Computed values

In3Sr9O2 (#164) by PBEsol+D3(BJ) → density of states within about 0.4 eV of the Fermi level 0.815 states/eV per atom
Ga2Co2Y (#67), Zr_Y center, 1 in 6 by r²SCAN → density of states within about 0.4 eV of the Fermi level 0.668 states/eV per atom
shandite-type Sn2Co3S2 by GGA-PBEsol → density of states within about 0.4 eV of the Fermi level 0.557 states/eV per atom, spin polarisation near the Fermi level 14.83 %, largest spin moment on one atom 0.318 μB [experiment: ordered moment 0.3 μB (rhombohedral shandite, for Co, earlier transport measurements as cited)]
InTi2N MAX phase, Ga_In center, 1 in 8 by HSE12s → density of states within about 0.4 eV of the Fermi level 0.360 states/eV per atom
TiV2 (Fd-3m) by GGA-PBEsol → density of states within about 0.4 eV of the Fermi level 2.153 states/eV per atom
In5Pt (#12), Tl_In center (site 3 of 4), 1 in 20 by MS-B86bl (remark: doubtful) → density of states within about 0.4 eV of the Fermi level 0.245 states/eV per atom
AuRu2Y5 (#69), Ag_Au center, 1 in 4 by HSE → density of states within about 0.4 eV of the Fermi level 0.642 states/eV per atom
SnInY4C2 (#187), Y_In^{0} center, 32-atom cell by r²SCAN → density of states within about 0.4 eV of the Fermi level 0.416 states/eV per atom